Calculated properties

CaLaNiTaO6 (Pc) by r2SCAN+U (remark: without LO-TO splitting) → highest phonon wavenumber at q = 0 (without LO–TO splitting) 780 cm⁻¹
celestine (strontium sulfate) (Pnma) by hybrid DFT (HSE06) (remark: without LO-TO splitting) → highest phonon wavenumber at q = 0 (without LO–TO splitting) 1271 cm⁻¹; vs lab value: highest zone-centre phonon = 1190 cm⁻¹ (295 K, Raman spectroscopy)
KHg4Ga5S12 (P1) by DFT (r2SCAN) (remark: without LO-TO splitting) → highest phonon wavenumber at q = 0 (without LO–TO splitting) 377 cm⁻¹
Ga2Th2O7 (Fd-3m) by DFT (r2SCAN) (remark: without LO-TO splitting) → highest phonon wavenumber at q = 0 (without LO–TO splitting) 600 cm⁻¹
calcite-type gallium borate by hybrid DFT (HSE06) (remark: without LO-TO splitting) → highest phonon wavenumber at q = 0 (without LO–TO splitting) 1271 cm⁻¹
Mg12Zn3TcTe16 (I-43m) by r2SCAN+rVV10 (remark: without LO-TO splitting) → highest phonon wavenumber at q = 0 (without LO–TO splitting) 275 cm⁻¹
SrY2F8 (C2/m) by r2SCAN0 (remark: without LO-TO splitting) → highest phonon wavenumber at q = 0 (without LO–TO splitting) 468 cm⁻¹
BaTa2O6 (P-31m) by DFT (r2SCAN) (remark: without LO-TO splitting) → highest phonon wavenumber at q = 0 (without LO–TO splitting) 774 cm⁻¹
orthorhombic gadolinium aluminate by DFT (r2SCAN) (remark: without LO-TO splitting) → highest phonon wavenumber at q = 0 (without LO–TO splitting) 748 cm⁻¹
Ba2ScSbO6 (Fm-3m) by DFT (r2SCAN) (remark: without LO-TO splitting) → highest phonon wavenumber at q = 0 (without LO–TO splitting) 748 cm⁻¹
palmierite-type strontium orthovanadate by DFT (r2SCAN) (remark: without LO-TO splitting) → highest phonon wavenumber at q = 0 (without LO–TO splitting) 899 cm⁻¹
Mg3WO6 (R3) by hybrid DFT (HSE06) (remark: without LO-TO splitting) → highest phonon wavenumber at q = 0 (without LO–TO splitting) 841 cm⁻¹
Ca2GdTaO6 double perovskite by DFT (r2SCAN) (remark: without LO-TO splitting) → highest phonon wavenumber at q = 0 (without LO–TO splitting) 780 cm⁻¹
BeSiN2 (beryllium silicon nitride) (Pmc21) by hybrid DFT (HSE06) (remark: without LO-TO splitting) → highest phonon wavenumber at q = 0 (without LO–TO splitting) 910 cm⁻¹
Ba3Mo2O9 (P63/mmc) by r2SCAN+U (remark: without LO-TO splitting) → highest phonon wavenumber at q = 0 (without LO–TO splitting) 876 cm⁻¹
Ca5Mg4V6O24 (I4122) by hybrid DFT (HSE06) (remark: without LO-TO splitting) → highest phonon wavenumber at q = 0 (without LO–TO splitting) 971 cm⁻¹
H-type lanthanum disilicate (P-1) by hybrid DFT (HSE06) (remark: without LO-TO splitting) → highest phonon wavenumber at q = 0 (without LO–TO splitting) 1017 cm⁻¹
Ba4Au2WO6 (P-3m1) by DFT (r2SCAN) (remark: without LO-TO splitting) → highest phonon wavenumber at q = 0 (without LO–TO splitting) 800 cm⁻¹
BiScO3 (bismuth scandate) (C2/c) by DFT (r2SCAN) (remark: without LO-TO splitting) → highest phonon wavenumber at q = 0 (without LO–TO splitting) 662 cm⁻¹
YAlO3 (yttrium orthoaluminate) (Pbcm) by DFT (r2SCAN) (remark: without LO-TO splitting) → highest phonon wavenumber at q = 0 (without LO–TO splitting) 762 cm⁻¹
Mg2Hf5O12 (P-1) by DFT (r2SCAN) (remark: without LO-TO splitting) → highest phonon wavenumber at q = 0 (without LO–TO splitting) 769 cm⁻¹
YScO3 (yttrium scandate) (Pnma) by DFT (r2SCAN) (remark: without LO-TO splitting) → highest phonon wavenumber at q = 0 (without LO–TO splitting) 663 cm⁻¹
Ca2YGa3HfSi2O14 (C2) by hybrid DFT (HSE06) (remark: without LO-TO splitting) → highest phonon wavenumber at q = 0 (without LO–TO splitting) 997 cm⁻¹
CaYMgTaO6 (Pc) by DFT (r2SCAN) (remark: without LO-TO splitting) → highest phonon wavenumber at q = 0 (without LO–TO splitting) 773 cm⁻¹